Calculations on YZr2N3 (I4/mmm) (pH: 7) with a Pourbaix diagram (r2SCAN, with tabulated energies of ions and oxides) yield a Gibbs free energy relative to the stable Pourbaix phases at 1.23 V and pH 7 of 3.94 eV/atom, an atomic fraction lost to dissolution or gas evolution at pH 7 and 1.23 V (excluding O and H) of 67 % and a PBR based on oxygen-containing solid products (pH 7, 1.23 V) of 0.9.